DFT results

Q: What does MACE-MPA-0 (machine-learned potential) give for defect chalcopyrite HgAl2Se4 (I-4)?
A: The volume is 27.0 Å³/atom.
Measurements on it find a volume of 24.99 Å³/atom (diffraction).

Q: What does DFT (PBE) give for AsGa₂Sb (P3m1) (+2% (0001) biaxial strain)?
A: The strain normal to the (0001) plane is -0.834 %.

Q: What does DFT (PBEsol) give for O₉Pb₃SnTi₂ (P4mm) (-1% (001) biaxial strain)?
A: The strain normal to the (001) plane is 3.190 %.

Q: What does PET-OMAD-S (machine-learned potential) give for SiGe5N8 (I-4) (+2% biaxial strain in the (001) plane)?
A: The energy relative to the unstrained cell is 6.846 meV/atom and the mean in-plane stress, positive in tension is 5.024 GPa.

Q: What does r2SCAN+rVV10 give for BiLi₂O₆V (R3)?
A: The volume is 10.8 Å³/atom.

Q: What does rigid-ion Morse (force field) give for tetragonal O₂Zr (-3% (110) biaxial strain) (remark: doubtful)?
A: The volume is 10.5 Å³/atom.
Experimentally, unstrained O2Zr (P42/nmc) has a volume of 11.13 Å³/atom (diffraction).

Task: estimate the PBE+U result for CaF₇FeNa₂ (Ima2).
Answer: volume 15.5 Å³/atom

Task: estimate the MACE-MPA-0 (machine-learned potential) result for AuCuFe2Bi2 (P-4m2) (remark: doubtful: it relaxed to a cell whose proportions differ from the given one's by over 8%; without LO-TO splitting).
Answer: top optical phonon 187 cm-1

Q: What does DFT (PBEsol) give for YAlGa (Cmcm)?
A: The density of states within about 0.2 eV of the Fermi level is 0.466 states/eV per atom.

Task: estimate the PET-MAD-S 1.6 (machine-learned potential) result for CdO₂Zn (R3m) (+1.5% (101̄0) biaxial strain).
Answer: lowest optical phonon at the zone centre (negative if imaginary) 60.93 cm⁻¹

Task: estimate the DFT (PBEsol) result for InGa5P3As3 (Pm) (-3% uniaxial strain along [100]).
Answer: longest distance from Ga to its first shell of neighbours 2.457 Å and mean transverse strain 0.740 %

Task: estimate the DFT (PBEsol) result for CsNaSnF6 (P3m1).
Answer: density 4.085 g/cm³, mean distance to the nearest neighbour 2.129 Å, lattice constant a 6.153 Å, lattice constant c 4.818 Å and mean distance from the Na site to its 12 nearest neighbours 3.176 Å

Task: estimate the PET-MAD-S 1.6 (machine-learned potential) result for CaCu₃Zn₂ (Cmmm) (-3% biaxial strain parallel to (010), zero out-of-plane strain).
Answer: energy relative to the unstrained cell 18.53 meV/atom and mean in-plane stress, positive in tension -6.885 GPa

Q: What does DFT (r2SCAN) give for S₂Zr (Pca2₁) (under uniaxial strain of +1.5% in the [100] direction)?
A: The mean electron mass is 0.79 m_e.

Q: What does DFT (r2SCAN) give for Ga₄S₂SeTe (Ama2)?
A: The density is 4.750 g/cm³, the mean distance to the nearest neighbour is 2.561 Å, the lattice constant a is 6.244 Å, the lattice constant b is 11.20 Å and the lattice constant c is 10.99 Å.

Task: estimate the DFT (PBE) result for α-AlF₃.
Answer: density 3.004 g/cm³, mean distance to the nearest neighbour 1.823 Å, lattice constant c 12.61 Å and shortest distance from Al to another atom 1.823 Å
Experiment gives it a density of 3.07 g/cm³ (288 to 298 K) and a = 4.925, c = 12.448 Å (VF3 type).